CsInSb4 in I-4m2
functional: r2SCAN
formation energy: -0.25 eV/atom

PdSbAs in P213
functional: r2SCAN
formation energy: -0.33 eV/atom

zinc tantalate in P42/mnm
functional: r2SCANh
formation energy: -2.81 eV/atom

Ca5Zr2Sb4 in P-4m2
functional: r2SCAN
formation energy: -1.02 eV/atom

antifluorite dimagnesium stannide
functional: r2SCAN+rVV10
formation energy: -0.26 eV/atom
measured: formation enthalpy -80.4 kJ/mol (298 K, derived from thermodynamic data)

ordered Zr0.5Ti0.5Te2 in P2/m
functional: r2SCAN+rVV10
formation energy: -0.93 eV/atom

antimony chloride oxide in P21/c
functional: r2SCAN+rVV10
formation energy: -1.34 eV/atom
measured: formation enthalpy -374 kJ/mol

La4O in Pm-3m
functional: r2SCAN+rVV10
formation energy: -1.23 eV/atom

HfRu2Ir2Ga3 in I-42d
functional: r2SCAN+rVV10
formation energy: -0.69 eV/atom

Na2NiSi17 in Imma
functional: HSE06
formation energy: -0.01 eV/atom

ordered W0.5Mo0.5B4 in P-6m2
functional: r2SCAN
formation energy: -0.25 eV/atom

Ca2NiS in Cmcm
functional: r2SCAN
formation energy: -1.21 eV/atom